## W2MoS3Se3 (Cm), isolated sheet, N = 2 layers
r2SCAN+rVV10 results
remark: doubtful
ionization potential (IP): 5.58 eV

## geikielite (MgTiO3) (R-3), (0001)-oriented surface, 4.6 Å thick layer
HSEsol results
calculated band gap: 5.03 eV
observed: bulk MgTiO3 (R-3): band gap 3.7 eV (298 K)

## cobalt nickel titanium oxide (CoNiTi2O6) (R3)
DFT (r2SCAN) results
remark: not the ground state
total magnetic moment per atom: 0.50 μB/atom

## MnP-type CrP (Pnma), (010)-oriented surface, 6.0 Å thick layer
DFT-PBEsol results
remark: doubtful
E_surf: 2.45 J/m2

## nickel silicide (NiSi) (Pmmn), (100)-oriented surface, 8.9 Å thick layer
PET-OMat-S (machine-learned potential) results
E_surf: 1.61 J/m2

## TaMoS2Se2 (Pm), isolated sheet, 1 ML
PET-MAD-S 1.6 (machine-learned potential) results
remark: doubtful: it includes the strain energy of another functional's geometry
ΔE_f: -0.95 eV per atom

## InAlPAs (R3m), (11-20)-oriented surface, 4.1 Å thick layer
HSE06@PBE results
E_vac − E_CBM: 3.38 eV

## Bi2Sb2S3Se3 (Cm), neutral selenium vacancy defect (site 2 of 3), 30-atom supercell, referenced to the pure elements
PBE+D3(BJ) results
formation energy E_f: 1.81 eV

## rubidium chromium chloride (Rb3Cr2Cl9) (P63/mmc)
DFT (r2SCAN) results
unit-cell parameter a: 7.023 angstrom
lattice constant c: 17.79 angstrom
observed: a = 6.988, c = 17.633 Å (single crystal, 296 K, single-crystal X-ray diffraction)

## yttrium holmium nitride (YHo3N4) (Pm-3m)
DFT-PBEsol results
maximum atom-resolved spin moment: 3.857 μB
ΔE_mix vs. Fm-3m HoN and Fm-3m YN: -1.734 meV atom⁻¹

## ZrSnS3Se (P3m1), neutral S-on-Sn antisite, 24-atom cell, from the pure elements
DFT (LDA) results
remark: doubtful: it includes the strain energy of another functional's geometry
formation energy E_f: 2.72 eV

## MgGe3O4 (Amm2)
DFT (LDA) results
hole effective mass m_h* harmonically averaged over directions: 1.240 m0

## cadmium selenide (CdSe) (Fm-3m), (110)-oriented surface, 4.0 Å thick layer
DFT-PBEsol results
mean nearest-neighbour (NN) spacing: 2.585 angstrom
film thickness (nucleus to nucleus): 2.366 angstrom
minimum nearest-neighbour distance: 2.585 angstrom

## Ga3BAs4 (P-43m), S substituting for As, 1 in 16
PET-OMat-S (machine-learned potential) results
energy of substitution: 0.02 eV

## Au (Fm-3m), (311) surface, 8.6 Å film
DFT-PBE results
work function φ: 5.09 eV
observed: Au (Fm-3m): work function 5.1 eV (approximate)

## GaAlAs2 (P1), neutral Al vacancy (site 2 of 3), 24-atom cell, from the pure elements
DFT (LDA) results
formation energy E_f: 3.74 eV